MACE-MPA-0 (machine-learned potential) gives Bi2Cu3KRb2 (R-3m) a Hill shear modulus of 6.28 GPa, a polycrystalline Young's modulus (Hill) of 17.00 GPa, an elastic modulus C11 of 30.17 GPa, an elastic modulus C12 of 13.07 GPa, an elastic modulus C13 of 13.56 GPa and an elastic modulus C33 of 34.26 GPa.

When CO2 (Pa-3) is measured, the Poisson's ratio is 0.26 (80 K). When CO2 (solid, Pa-3) is measured, the Young's modulus is 13.12 GPa (80 K). rVV10 gives CO2 (P42/mnm) (P41212 starting geometry) a Hill shear modulus of 4.57 GPa, a polycrystalline Young's modulus (Hill) of 11.89 GPa, a relative total energy (Pbcn phase taken as zero) of -5.57 meV per atom and a ν_VRH of 0.300.

SevenNet-l3i5 (machine-learned potential) gives AlNi7 (I4/mmm) a Hill shear modulus of 73.44 GPa, a polycrystalline Young's modulus (Hill) of 195.7 GPa, an elastic modulus C11 of 247.0 GPa, an elastic modulus C12 of 161.5 GPa, an elastic modulus C13 of 170.7 GPa and an elastic modulus C33 of 250.2 GPa.

PET-MAD-S 1.6 (machine-learned potential) gives AgZrLaN (Cmcm) a Hill shear modulus of 43.59 GPa, a polycrystalline Young's modulus (Hill) of 110.9 GPa, a ν_VRH of 0.272, a longitudinal sound speed in the polycrystalline material of 4.340 km/s, a transverse elastic wave velocity in the polycrystal of 2.430 km/s and a θD^el of 297.7 K.

MACE-MPA-0 (machine-learned potential) predicts that Ni3FeB4 (Pmm2) has a Hill shear modulus of 112.3 GPa, a polycrystalline Young's modulus (Hill) of 291.0 GPa, a ν_VRH of 0.295, a longitudinal sound speed in the polycrystalline material of 7.310 km/s, a transverse elastic wave velocity in the polycrystal of 3.941 km/s and a θD^el of 657.7 K.

r2SCAN gives ordered MnSe0.75S0.25 (P-43m) (remark: not the ground state) a Hill shear modulus of 15.00 GPa, a polycrystalline Young's modulus (Hill) of 41.44 GPa, an elastic modulus C11 of 69.95 GPa, an elastic modulus C12 of 52.46 GPa, an elastic modulus C44 of 21.53 GPa and a largest local magnetic moment (spin contribution) of 4.392 Bohr magnetons.

MACE-MPA-0 (machine-learned potential) predicts that Rh7Nb (Fm-3m) has a Hill shear modulus of 137.9 GPa, a polycrystalline Young's modulus (Hill) of 354.8 GPa, an elastic modulus C11 of 409.3 GPa, an elastic modulus C12 of 210.1 GPa, an elastic modulus C44 of 171.5 GPa and a ν_VRH of 0.286.

MACE-MPA-0 (machine-learned potential) gives HfMn2AsP (P4/nmm) a Hill shear modulus of 42.65 GPa, a polycrystalline Young's modulus (Hill) of 115.2 GPa, a highest Gamma-point phonon wavenumber of the calculated cell of 392.1 1/cm, an energy difference ΔE with respect to the P4/mmm ordered configuration of 18.79 meV per atom, a ν_VRH of 0.351 and a longitudinal sound speed in the polycrystalline material of 4.494 km/s.

PET-OMat-S (machine-learned potential) predicts that Ni3PtV2 (P4/mmm) has a Hill shear modulus of 78.17 GPa, a polycrystalline Young's modulus (Hill) of 207.6 GPa, an elastic modulus C11 of 349.0 GPa, an elastic modulus C12 of 105.1 GPa, an elastic modulus C13 of 148.9 GPa and an elastic modulus C33 of 303.1 GPa.

PET-OMat-S (machine-learned potential) predicts that La4GeAsSe2 (P2/m) has a Hill shear modulus of 33.96 GPa, a polycrystalline Young's modulus (Hill) of 86.12 GPa, a ν_VRH of 0.268, a longitudinal sound speed in the polycrystalline material of 4.210 km/s, a transverse elastic wave velocity in the polycrystal of 2.370 km/s and a θD^el of 253.9 K.

HISS predicts that NbCu7 (Fm-3m) (remark: doubtful) has a Hill shear modulus of 43.07 GPa, a polycrystalline Young's modulus (Hill) of 115.6 GPa, an elastic modulus C11 of 151.0 GPa, an elastic modulus C12 of 107.1 GPa, an elastic modulus C44 of 67.55 GPa and a ν_VRH of 0.342.

MACE-MPA-0 (machine-learned potential) gives Sc6FeAl2 (P-62m) a Hill shear modulus of 30.80 GPa, a polycrystalline Young's modulus (Hill) of 79.41 GPa, an elastic modulus C11 of 102.0 GPa, an elastic modulus C12 of 43.06 GPa, an elastic modulus C13 of 47.38 GPa and an elastic modulus C33 of 85.59 GPa.

EAM (force field) gives Fe7Au9 (I4/mmm) (remark: not the ground state; doubtful: it relaxed to a cell whose proportions differ from the given one's by over 8%) a Hill shear modulus of 34.91 GPa, a polycrystalline Young's modulus (Hill) of 97.93 GPa, an elastic modulus C11 of 246.8 GPa, an elastic modulus C12 of 95.27 GPa, an elastic modulus C13 of 161.5 GPa and an elastic modulus C33 of 180.1 GPa.

MACE-MPA-0 (machine-learned potential) gives GaCo9Sc2 (P4/mmm) a Hill shear modulus of 35.84 GPa, a polycrystalline Young's modulus (Hill) of 99.69 GPa, an elastic modulus C11 of 173.3 GPa, an elastic modulus C12 of 130.7 GPa, an elastic modulus C13 of 148.9 GPa and an elastic modulus C33 of 166.5 GPa.

PET-OMat-S (machine-learned potential) gives LuScSi2 (Amm2) a Hill shear modulus of 64.36 GPa, a polycrystalline Young's modulus (Hill) of 158.7 GPa, a ν_VRH of 0.233, a longitudinal sound speed in the polycrystalline material of 5.572 km/s, a transverse elastic wave velocity in the polycrystal of 3.288 km/s and a θD^el of 404.7 K.

SevenNet-l3i5 (machine-learned potential) gives CuKCs4O2S (P4/mmm) a Hill shear modulus of 7.45 GPa, a polycrystalline Young's modulus (Hill) of 19.99 GPa, an elastic modulus C11 of 33.56 GPa, an elastic modulus C12 of 11.34 GPa, an elastic modulus C13 of 13.00 GPa and an elastic modulus C33 of 51.00 GPa.

SevenNet-l3i5 (machine-learned potential) predicts that Mg2GaAl3O8 (R3m) has a Hill shear modulus of 92.73 GPa, a polycrystalline Young's modulus (Hill) of 237.1 GPa, an elastic modulus C11 of 330.4 GPa, an elastic modulus C12 of 116.1 GPa, an elastic modulus C13 of 92.08 GPa and an elastic modulus C33 of 342.1 GPa.

rigid-ion Morse (force field) gives Mg2SiGeO6 (C2/m) a Hill shear modulus of 71.98 GPa, a polycrystalline Young's modulus (Hill) of 193.1 GPa, a ν_VRH of 0.342, a longitudinal sound speed in the polycrystalline material of 8.154 km/s, a transverse elastic wave velocity in the polycrystal of 3.999 km/s and a θD^el of 641.6 K.

PBEsol predicts that Hg2STe (I-42d) has a Hill shear modulus of 14.57 GPa, a polycrystalline Young's modulus (Hill) of 39.83 GPa, an elastic modulus C11 of 60.82 GPa, an elastic modulus C12 of 44.10 GPa, an elastic modulus C13 of 44.50 GPa and an elastic modulus C33 of 60.23 GPa.

PET-MAD-S 1.6+D3(BJ) (machine-learned potential) gives Sn3GeS4Se4 (P2/m) a Hill shear modulus of 18.82 GPa, a polycrystalline Young's modulus (Hill) of 48.19 GPa and a ν_VRH of 0.281.

PET-OMat-S (machine-learned potential) predicts that AgCu4PdSn2 (Pmm2) has a Hill shear modulus of 37.89 GPa, a polycrystalline Young's modulus (Hill) of 101.3 GPa, a ν_VRH of 0.336, a longitudinal sound speed in the polycrystalline material of 4.045 km/s, a transverse elastic wave velocity in the polycrystal of 2.009 km/s and a θD^el of 268.6 K.

PET-OMat-S (machine-learned potential) predicts that Fe4Co3MnB4 (Amm2) has a Hill shear modulus of 118.9 GPa, a polycrystalline Young's modulus (Hill) of 304.6 GPa, a ν_VRH of 0.281, a longitudinal sound speed in the polycrystalline material of 7.127 km/s, a transverse elastic wave velocity in the polycrystal of 3.933 km/s and a θD^el of 627.9 K.

PET-MAD-S 1.6 (machine-learned potential) predicts that ordered Nb0.5Ta1.5C (C2/m) has a Hill shear modulus of 103.5 GPa, a polycrystalline Young's modulus (Hill) of 271.7 GPa, a ν_VRH of 0.312, a longitudinal sound speed in the polycrystalline material of 5.371 km/s, a transverse elastic wave velocity in the polycrystal of 2.806 km/s and a θD^el of 388.8 K.

PET-OMat-S+D3(BJ) (machine-learned potential) gives CaPS3 (R-3) a Hill shear modulus of 15.82 GPa, a polycrystalline Young's modulus (Hill) of 39.62 GPa, an elastic modulus C11 of 73.49 GPa, an elastic modulus C12 of 28.01 GPa, an elastic modulus C13 of 9.98 GPa and an elastic modulus C33 of 29.39 GPa.

PET-OMat-S (machine-learned potential) predicts that PtTa (Pmma) has a Hill shear modulus of 91.33 GPa, a polycrystalline Young's modulus (Hill) of 242.3 GPa, a ν_VRH of 0.327, a longitudinal sound speed in the polycrystalline material of 4.331 km/s, a transverse elastic wave velocity in the polycrystal of 2.197 km/s and a θD^el of 288.0 K.

PET-MAD-S 1.6 (machine-learned potential) predicts that HgCu2SiSeTe3 (Cc) has a Hill shear modulus of 15.34 GPa, a polycrystalline Young's modulus (Hill) of 41.64 GPa, a highest Gamma-point phonon wavenumber of the calculated cell of 340.1 1/cm, a total energy with respect to the Cm configuration with 67% unlike-atom pairs of 91.60 meV per atom, a ν_VRH of 0.357 and a longitudinal sound speed in the polycrystalline material of 3.312 km/s.

PBEsol predicts that Ba5Sb2OSe (P4/mmm) has a Hill shear modulus of 21.42 GPa, a polycrystalline Young's modulus (Hill) of 54.06 GPa, an elastic modulus C11 of 73.19 GPa, an elastic modulus C12 of 20.20 GPa and an elastic modulus C13 of 20.67 GPa.

MACE-MPA-0 (machine-learned potential) predicts that Ga2ZnMgBa (F222) has a Hill shear modulus of 22.67 GPa, a polycrystalline Young's modulus (Hill) of 56.34 GPa, a highest Gamma-point phonon wavenumber of the calculated cell of 221.7 1/cm, an energy difference ΔE with respect to the I-4m2 ordered configuration of -3.719 meV per atom, a ν_VRH of 0.243 and a longitudinal sound speed in the polycrystalline material of 3.663 km/s.

SevenNet-l3i5 (machine-learned potential) predicts that Cu3CaTe4 (P-43m) has a Hill shear modulus of 11.26 GPa, a polycrystalline Young's modulus (Hill) of 30.86 GPa, an elastic modulus C11 of 59.15 GPa, an elastic modulus C12 of 30.12 GPa, an elastic modulus C44 of 9.48 GPa and a ν_VRH of 0.371.

PET-OMat-S (machine-learned potential) gives TaW2ZrSi4 (C2/m) a Hill shear modulus of 52.75 GPa, a polycrystalline Young's modulus (Hill) of 143.2 GPa, a ν_VRH of 0.357, a longitudinal sound speed in the polycrystalline material of 4.911 km/s, a transverse elastic wave velocity in the polycrystal of 2.317 km/s and a θD^el of 308.8 K.

PET-MAD-S 1.6+D3(BJ) (machine-learned potential) gives SrBaSTe (R3m) a Hill shear modulus of 24.85 GPa, a polycrystalline Young's modulus (Hill) of 62.03 GPa, an elastic modulus C11 of 70.79 GPa, an elastic modulus C12 of 22.65 GPa, an elastic modulus C13 of 29.11 GPa and an elastic modulus C33 of 66.02 GPa.

PBEsol+D3(BJ) predicts that Ba2SbBr (R-3m) (cell parameters taken from Ba2BiBr) (remark: doubtful: it relaxed to a cell whose proportions differ from the given one's by over 8%) has a Hill shear modulus of 13.42 GPa, a polycrystalline Young's modulus (Hill) of 33.94 GPa, an elastic modulus C11 of 61.97 GPa, an elastic modulus C12 of 18.32 GPa and an elastic modulus C13 of 25.66 GPa.